DFT results

C16H14N2O (space group P-1) / HSE06 / calculated bandgap: 3.94 eV
Ba4MgPu3O12 (space group C2/m) / r2SCAN / calculated bandgap: 0.65 eV
Cd3Mn5Cl16 (space group Cm) / r2SCAN+U / calculated bandgap: 3.71 eV
Cs3Gd(PO4)2 (space group P21) / r2SCAN / calculated bandgap: 4.73 eV
BaYGa2 (space group P4/mmm) / r2SCAN / calculated bandgap: 0.00 eV
FrBiMnCl6 (space group P312) / r2SCAN+U+rVV10 / calculated bandgap: 4.06 eV
Sc2Hf3Fe2 (space group C2/m) / r2SCAN / calculated bandgap: 0.00 eV
GdPdBi (space group F-43m) / HSE06 / calculated bandgap: 0.34 eV [lab value: band gap = 0.07 eV (polycrystal, thermal activation of resistivity above room temperature)]
YAm4O9 (space group Imm2) / r2SCAN / calculated bandgap: 0.00 eV
Ba3PbF8 (space group I4/mmm) / HSE06 / calculated bandgap: 6.91 eV
pyrochlore bismuth tin oxide / HSE06 / calculated bandgap: 3.83 eV [lab value: Bi2Sn2O7 (phase not stated): optical gap = 2.79 eV (powder, direct-transition Tauc plot, UV-vis diffuse reflectance)]
YCu3As2 (space group P-3m1) / HSE06 / calculated bandgap: 0.00 eV